Computed values

According to hybrid DFT (HSE06), W substituting for Sn in A15 Nb3Sn (space group Pm-3n) (1 in 8) (remark: doubtful: it includes the strain energy of another functional's geometry) has a substitutional energy of 0.42 eV. According to EV93, LuCo3B2 (space group P6/mmm) has a near-Fermi-level density of states (DOS, window half-width ≈ 0.4 eV) of 0.617 states/eV per atom. According to PBEsol+SOC, rock-salt AmP(110) (10.0 Å film) has a total magnetic moment per atom of 2.83 μB/atom. At the r2SCAN+D3(BJ) level, a phosphorus-on-oxygen substitution (site 6 of 6) in Hf3 O12 Sr4 Zr1 (space group P-1) (1 in 24) shows a total spin moment per cell of 1 μB and a maximum local spin moment of 0.483 μB. According to hybrid DFT (HSE06), Au2 La3 Si4(001) (space group C2/m) (8.3 Å film) has a work function of 3.91 eV. At the DFT-PBEsol level, the (001) surface of BaSnCuSe3 (space group P21/m) (8.6 Å film) shows a near-Fermi-level density of states (DOS, window half-width ≈ 0.2 eV) of 0.584 states/eV per atom. According to B1WC, neutral phosphorus on the antimony site (site 1 of 2) in In3 P2 Sb1 (space group P3m1) (48-atom cell) has a calculated largest Eg near the Fermi energy of 0.426 eV and a calculated E_gap (HOMO-LUMO) of 0.426 eV. At the DFT (r2SCAN) level, the (110) surface of Si3C2Ge (space group Pmn21) (8.9 Å film) shows a near-Fermi-level density of states (DOS, window half-width ≈ 0.2 eV) of 0.165 states/eV per atom. At the DFT (r2SCAN) level, Cs1 Lu1 Te2(11-20) (space group R-3m) (4.4 Å film) shows an EA of 2.36 eV. At the rVV10 level, Mo1 Te8 Ti2 W1 (space group P-6m2) shows a unit cell dimension a of 3.694 Å and a unit-cell parameter c of 27.89 Å. At the DFT (r2SCAN) level, IrO2 (space group Pa-3) shows a volume per atom of 9.8 Å³/atom. Measurements on IrO2 (P42/mnm) find a volume of 10.68 Å³/atom (diffraction). At the DD-PBE0 level, a gallium-on-zinc substitution in Ca5 O6 Zn1 (space group C2/m) (1 in 4) shows a calculated largest Eg near the Fermi energy of 2.992 eV, a calculated E_gap (HOMO-LUMO) of 1.969 eV, a total spin moment per cell of 1 μB and a maximum local spin moment of 0.341 μB. According to BEEF-vdW, a neutral In vacancy (14-fold site) in CaPd6In6 (space group C2/m) (26-atom cell) has a near-Fermi-level density of states (DOS, window half-width ≈ 0.4 eV) of 0.471 states/eV per atom. According to DFT (r2SCAN), a bromine-on-oxygen substitution (site 4 of 4) in Ba2 O4 V1 (space group P2_1/c) (1 in 16) (remark: doubtful: two programs disagree under PBEsol) has a maximum local spin moment of 1.223 μB. According to DFT (r2SCAN), a neutral oxygen vacancy (next to 3 Ga and 1 Mg) in Ga4 Mg1 O8 Zn1 (space group C2/m) (28-atom cell) has an average displacement of first-nearest-neighbor atoms away from the defect site of -0.036 Å and a maximum host-atom displacement of 0.214 Å. At the LDA (VWN) level, S6 Sn1 Ti2 (space group P-31m) (remark: doubtful: it includes the strain energy of another functional's geometry) shows a mixing enthalpy with respect to P-3m1 SnS2 and P-3m1 TiS2 of 85.53 meV per atom. At the DFT-PBEsol level, C1 Ga1 O1 Y1 (space group C2/m) (remark: doubtful) shows a CBM effective mass of 0.53 m0. According to r2SCAN+D3(BJ), K3 Nb1 Se2 Te2(110) (space group Fmm2) (20.2 Å film) has an EA of 3.80 eV. At the DFT (r2SCAN) level, the (100) surface of RbAgInCl6 (space group C2) (6.9 Å film) shows a surface energy σ of 0.14 J/m². At the DFT-PBEsol level, Sb substituting for Ge (8-fold site) in La2ScRh4Ge3 (space group C222) (1 in 9) shows a near-Fermi-level density of states (DOS, window half-width ≈ 0.4 eV) of 0.588 states/eV per atom. At the hybrid DFT (HSE06) level, Au1 Mg1 Pt1 Sc1(110) (space group F-43m) (11.5 Å film) shows a near-Fermi-level density of states (DOS, window half-width ≈ 0.2 eV) of 0.502 states/eV per atom. According to mBEEF, a neutral Hg vacancy (site 2 of 6) in CdHg6Te7 (space group P1) (28-atom cell) has a calculated E_gap (HOMO-LUMO) of 0.000 eV. According to DFT (r2SCAN), Ge substituting for Al (next to 10 Al and 3 Co) in Co2Al5 (space group P63/mmc) (1 in 20) has a substitutional energy of 0.85 eV. According to DFT-PBEsol, Co2 Cu6 Ni3 Pt5 (space group P1) has a near-Fermi-level density of states (DOS, window half-width ≈ 0.4 eV) of 1.048 states/eV per atom, a near-EF spin polarization of -33.45 % and a maximum local spin moment of 1.744 μB.